[PBEsol+DMFT] trigonal TaMo3S7Te in P3m1: largest lasting moment of a d shell in the paramagnet = 0.075 μB, largest instantaneous moment of a d shell = 1.751 μB, mass enhancement of the quasiparticles = 1.012
[MACE-MPA-0 (machine-learned potential)] monoclinic gallium aluminum oxide Ga2Al3O8 in C2/m (remark: without LO-TO splitting): highest zone-center phonon frequency = 705 cm-1
[EAM (force field)] hexagonal intermetallic Ni7Pd2 in P-62m: shear modulus (Hill average) = 26.32 GPa, Young's modulus (Hill average) = 74.22 GPa, elastic constant C11 = 198.1 GPa, elastic constant C12 = 127.6 GPa, elastic constant C13 = 79.65 GPa, elastic constant C33 = 264.4 GPa
[PBEsol] orthorhombic intermetallic Ru4NiCu3Al8 in Amm2: volume = 13 Å³/atom
[PET-OMat-S (machine-learned potential)] orthorhombic intermetallic U2CoPtGa in Pmc21: shear modulus (Hill average) = 42.80 GPa, Young's modulus (Hill average) = 115.8 GPa, Poisson's ratio (Hill average) = 0.353, longitudinal speed of sound in a polycrystal = 3.596 km/s, transverse speed of sound in a polycrystal = 1.712 km/s, elastic Debye temperature = 218.0 K
[PET-MAD-S 1.6 (machine-learned potential)] rhombohedral sodium tin arsenide NaSn2As2 in R-3m: volume = 26 Å³/atom; vs experiment: volume = 25.55 Å³/atom (diffraction)
[PBEsol+SOC] monoclinic sodium gold cobalt oxide Na2AuCoO4 in Pm: largest spin moment on one atom = 1.490 μB, largest orbital moment on one atom, in size = 0.141 μB
[r2SCAN] Cu2SiP2 in I-42d: reflectance at 589 nm = 44.10 %, refractive index at 589 nm = 4.864, extinction coefficient at 589 nm = 0.646, refractive index at 193 nm = 1.942, extinction coefficient at 193 nm = 2.446
[LDA] CaH2F4 in Fddd (remark: doubtful: it includes the strain energy of another functional's geometry): formation energy = -2.9 eV/atom
[r2SCAN] monoclinic intermetallic TiWAl6 in C2/m: formation energy = -0.3 eV/atom
[rev-vdW-DF2] rhombohedral intermetallic CoCuSn6 in R-3: density of states within about 0.2 eV of the Fermi level = 0.566 states/eV per atom
[PBEsol] orthorhombic lithium neptunium sulfide Li3NpS4 in Fmmm: density of states within about 0.4 eV of the Fermi level = 0.574 states/eV per atom, spin polarisation near the Fermi level = 99.75 %, shear modulus (Hill average) = 27.81 GPa, Young's modulus (Hill average) = 70.33 GPa, Poisson's ratio (Hill average) = 0.265, longitudinal speed of sound in a polycrystal = 4.398 km/s